Simulation summary

We ran rev-vdW-DF2 on InGa3Se3S in P3m1 (at 1.5 GPa) and found that its mean atomic volume is 24.1 Å3/atom.
We ran r2SCAN on SbAsTa2O8 in P1 and found that its mean atomic volume is 13.3 Å3/atom.
We ran GFN1-xTB (tight binding) on rock-salt InN in Fm-3m and found that its mean atomic volume is 14.3 Å3/atom. Experiment gives InN (P63mc) a volume of 15.39 Å³/atom (diffraction).
When MgZrOs2C4 in P4mm is calculated with PBE, the mean atomic volume is 12.3 Å3/atom.
When ordered In0.75Ga0.25Sb in P3m1 (biaxially strained by +3% in the (0001) plane) is calculated with PET-MAD-S 1.6 (machine-learned potential), the mean atomic volume is 35.0 Å3/atom.
We ran PBE on Sr3Ti2HfO9 in P4/mmm and found that its mean atomic volume is 13.0 Å3/atom.
We ran LDA on SnPb5C4Ge2 in P3m1 (1 GPa) and found that its mean atomic volume is 19.9 Å3/atom.
We ran PBE+U on K4Zr3V2O12 in P-3m1 and found that its mean atomic volume is 14.1 Å3/atom.
When rhombohedral Ba2BiTaO6 (biaxially strained by +2% in the (0001) plane) is calculated with PBEsol, the mean atomic volume is 16.0 Å3/atom.
When ordered Ga0.5Al1.5AsN3 in P3m1 is calculated with PBE, the mean atomic volume is 12.9 Å3/atom.
We ran SevenNet-l3i5 (machine-learned potential) on PbAl2TiO6 in P4/mmm and found that its mean atomic volume is 10.1 Å3/atom.
When AuAg2Sb in P3m1 is calculated with r2SCAN, the mean atomic volume is 19.9 Å3/atom.